palladium zinc phosphide Pd5ZnP (P4/mmm, no. 123) by r2SCAN => density 10.12 g/cm³, energy above competing phases -14 meV/atom, cohesive energy 4.12 eV/atom, states at Fermi level 0.30 per eV per atom
Li3N (P63/mmc) by phonons at Γ and the response to a field (r2SCAN+rVV10) => static permittivity, as AMSET was given it 12.1, polar phonon's effective energy 76 meV
strontium tin selenide SrSn3Se4 (R-3m, no. 166) by HSE06 with spin-orbit coupling => band gap by HSE06 with spin-orbit coupling 0.42 eV, inversion energy by HSE06 (negative if inverted) 0.42 eV, topological band gap by HSE06 0.00 eV
Al1 Ge1 Te1 (0001) (R-3m, no. 166) by r2SCAN => ionization potential 4.98 eV
lithium tin selenide Li2SnSe3 (Cmc21, no. 36) by r2SCAN+rVV10 => volume 25.2 Å³ per atom [measured: Li2SnSe3 (Cc): volume 25.08 Å³/atom (173 K, diffraction)]
Ge1 Se4 Zn2 (102) (I-4, no. 82) by r2SCAN+rVV10 => surface energy 0.68 J/m²
C3 Ga1 Ge3 N1 (Pm, no. 6) by r2SCAN => density 5.92 g/cm³, energy above competing phases 329 meV/atom, cohesive energy 5.09 eV/atom
O11 Sb4 Sr1 (P6322, no. 182) by r2SCAN => density 6.01 g/cm³, energy above competing phases 41 meV/atom, cohesive energy 4.45 eV/atom
intermetallic MoRe3 (Fm-3m, no. 225) by G0W0@r2SCAN => lifetime of electrons at 2 eV by G0W0 4.3 fs, inelastic mean free path of electrons at 2 eV by G0W0 1.5 nm, inelastic mean free path of electrons at 5 eV by G0W0 1.9 nm, lifetime of holes at 2 eV by G0W0 11.0 fs, inelastic mean free path of holes at 2 eV by G0W0 9.3 nm
barium aluminum niobium oxide Ba4AlNbO8 (Cmmm, no. 65) by HSE06 => highest vibration at Γ, without the longitudinal shift, in HSE06 756 cm⁻¹, strength of the strongest infrared line in HSE06 2286 km/mol per formula unit, strength per volume of all the infrared lines in HSE06 65.68 km/mol per Å³, share of the strongest infrared line in the strength of all, in HSE06 16 %
Zn2MnPd2O8 (C2/m) by HSE06 => calculated band gap 2.62 eV
lanthanum gallium oxide La3GaO6 (Cmc21, no. 36) by AMSET without the carriers' screening of phonons (r2SCAN's bands fitted to HSE06's, with spin-orbit coupling) => mobility of electrons at 900 K by AMSET 3 cm²/(V s), peak power factor with electrons at 900 K by AMSET 1.0 μW/(cm K²), Seebeck coefficient with 10¹⁹ electrons per cm³ at 900 K by AMSET -339 μV/K, peak figure of merit with electrons at 900 K for an assumed lattice 0.09, mobility of electrons at 900 K by AMSET along the second-best axis 3 cm²/(V s), rate at which polar phonons scatter electrons in the pure crystal at 900 K 658.9 per ps